First-principles data

crystal & symmetry & case & functional & remark & computed electronic band gap [eV] & experimental value \\
\hline
ordered Sn$_{0.875}$Si$_{0.125}$ & P3m1, trigonal & -0.75% biaxial strain in the (10-10) plane & r2SCAN+D3(BJ)-ATM & - & 0.00 & - \\
In$_2$GaAlO$_6$ & R3, rhombohedral & +1.6% biaxial strain in the (0001) plane & HSE06@PBE & - & 3.31 & - \\
rock-salt NaF & Fm-3m, cubic & - & PBE0 & - & 9.18 & band gap 11.0 eV \\
Ga$_5$AlP$_5$As & Cm, monoclinic & at 1 GPa & DFT-LDA & - & 0.50 & - \\
TiNbRh$_4$Al$_2$ & Pmm2, orthorhombic & - & DFT-LDA & - & 0.00 & - \\
Sn$_2$Pb$_2$S$_3$Te & - & freestanding sheet & DFT-LDA & - & 0.28 & - \\
YAl3N4 & P3m1 & - & GW (G0W0 from PBE) & - & 3.31 & - \\
SnGeN2 & Ima2 & - & DFT (PBEsol) & - & 0.63 & - \\
Sb$_2$SeTe$_2$ & - & freestanding sheet, +0.75% uniaxial strain along a shortest lattice vector & DFT (PBEsol) & - & 0.76 & - \\
Pb$_2$Bi$_2$Se$_5$ & P-3m1, trigonal & +1% biaxial strain in the (0001) plane & HSE06@PBE & - & 0.76 & - \\
CsCaI2Br & Pmmm & +2% biaxial strain in the (001) plane, other dimensions held & DFT (PBEsol) & - & 3.49 & - \\
zinc-blende AlP & F-43m & +1% biaxial strain in the (001) plane & HSE06@PBE & - & 2.19 & unstrained AlP (zincblende, F-43m): band gap 2.45 eV (298 K, indirect) \\
ordered In$_{0.5}$Ga$_{0.5}$Se & - & freestanding sheet, on the lattice of InGaS2 & PBE0@PBE & - & 3.19 & - \\
In4Ga2P3As3 & Cm & -2.25% uniaxial strain along [001] & DFT (PBEsol) & - & 0.20 & - \\
rhombohedral CdSnO$_3$ & - & - & HSE06@PBE & - & 2.75 & band gap 3.07 eV (ilmenite) \\
Y$_2$NiAlO$_6$ & P4/mmm, tetragonal & at 4.5 GPa & DFT (PBE) & - & 0.00 & - \\
Co$_{11}$Pd$_3$ & P3m1, trigonal & -2.4% biaxial strain in the (0001) plane & DFT (PBEsol) & - & 0.00 & - \\
SmNiFeSn$_2$ & I-4m2, tetragonal & - & DFT (PBEsol) & - & 0.00 & - \\
ordered Cd$_{0.5}$Zn$_{0.5}$Se & R3m, rhombohedral & - & r2SCAN meta-GGA & - & 1.18 & Cd0.5Zn0.5Se (alloy, F-43m): band gap 2.1 eV (experimental value quoted from Adachi's 2009 compilation) \\
RhAl$_2$ & Fm-3m, cubic & - & DFT (PBEsol) & - & 0.00 & - \\
diamond-cubic Ge & Fd-3m, cubic & - & r2SCAN meta-GGA & - & 0.37 & - \\
Y2O2Se & P-3m1 & - & WC & - & 2.03 & - \\
MnTiO$_3$-I & - & - & DFT (PBEsol) & not the ground state & 0.75 & - \\
wurtzite GaN & P6$_3$mc, hexagonal & at 3 GPa & GLLB-SC & - & 3.06 & GaN (P63mc) at ambient pressure: band gap 3.42 eV (direct) \\